First-principles data

| Crystal | Space group | Case | Theory | Average volume per atom [Å³/atom] | expt. |
|---|---|---|---|---|---|
| tetragonal Ba2Pt4Sn3Bi | P-4m2 | - | MS1 | 24 | - |
| trigonal B6PAs3Sb2 | P3m1 | - | DFT (LDA) | 15 | - |
| tetragonal HfNi2Si2 | I4/mmm | +1% uniaxial deformation along [110] | DFT (LDA) | 13 | - |
| Mg2CdBN3 | P63/mmc | - | PET-OMAD-S (machine-learned potential) | 14 | - |
| triclinic C24H12Cl4N4O2S8 | P-1 | at a pressure of 1 GPa | HSE06+D3(BJ) | 12 | C24H12Cl4N4O2S8 (P-1) at ambient pressure: volume 13.26 Å³/atom (293 K, diffraction) |
| cubic zinc gallium sulfide | Fd-3m | - | DFT-HSE06 | 19 | - |
| orthorhombic C4H6N2S2Si | Pmmn | - | SevenNet-0+D3(BJ) (machine-learned potential) | 12 | - |
| FeB-type zirconium monogermanide | - | at a pressure of 8 GPa | OFR2 | 18 | - |
| trigonal ZrTiVN3 | P3m1 | (0001) plane strained biaxially by +1.6% | revTPSS | 10 | - |
| hexagonal Ta3RhFe2Al3 | P-62m | - | DFT-PBEsol | 14 | - |
| rhombohedral In2Al3AsSb4 | R3m | - | r²SCAN+D3(BJ) | 30 | - |
| tetragonal Nb7Mo | P4/mmm | (110) plane strained biaxially by -0.75% | GFN1-xTB (tight binding) | 18 | - |
| trigonal RbCrVCl6 | P-31c | - | DFT-PBEsol | 27 | - |
| W3VMn8 | P3m1 | - | MACE-MPA-0 (machine-learned potential) | 12 | - |
| cubic ScPb2TaO6 | - | at a pressure of 6 GPa | DFT-HSE06 | 13 | - |
| monoclinic Cu2ZnSnS3Se | Cc | (001) plane strained biaxially by +2% | PET-MAD-S 1.6 (machine-learned potential) | 21 | - |
| tetragonal Au2AlGaSe4 | I-4 | - | DFT-PBEsol | 24 | - |
| L21 MnPd2Sn | - | - | MACE-MPA-0 (machine-learned potential) | 17 | volume 16.25 Å³/atom (diffraction) |
| CdGaAlSe3Te | P1 | - | PET-MAD-S 1.6 (machine-learned potential) | 28 | - |
| tetragonal FePd4Ni4 | I4/mmm | (110) plane strained biaxially by +3% | EAM (force field) | 13 | - |
| SrPdBr6 | R-3 | - | DFT-r2SCAN | 31 | - |
| monoclinic C14H14Cl2N2O4Pt | C2/c | at a pressure of 6 GPa | rVV10 | 9 | C14H14Cl2N2O4Pt (C2/c) at ambient pressure: volume 10.99 Å³/atom (150 K, diffraction) |
| Sr2BiTaO6 | Fm-3m | - | DFT-PBEsol | 15 | - |
| orthorhombic YTi2Ge4 | Immm | - | PET-OMAD-S (machine-learned potential) | 18 | - |
| trigonal Ta2Re7 | P-3m1 | - | DFT-PBEsol | 15 | - |
| orthorhombic SrPtO3 | Cmcm | - | SCAN+rVV10 | 12 | - |
| monoclinic Ag4NiIn3 | P2/m | (100) plane strained biaxially by +2% | PET-OMat-S (machine-learned potential) | 20 | - |
| C5H4N2O2 | P21/m | - | PET-OMAD-S+D3(BJ) (machine-learned potential) | 9 | volume 10.17 Å³/atom (293 K, diffraction) |
| monoclinic ordered WS1.5Se0.5 | Cm | (100) plane strained biaxially by -1.2% | SevenNet-0+D3(BJ) (machine-learned potential) | 18 | - |
| monoclinic Fe2Ru2Pt4Ni5 | Cm | - | DFT-r2SCAN | 13 | - |
| trigonal InAlSbAs | P3m1 | - | PET-MAD-S 1.6+D3(BJ) (machine-learned potential) | 28 | - |
| monoclinic copper trifluoride | C2/m | - | r²SCAN+D3(BJ) | 12 | - |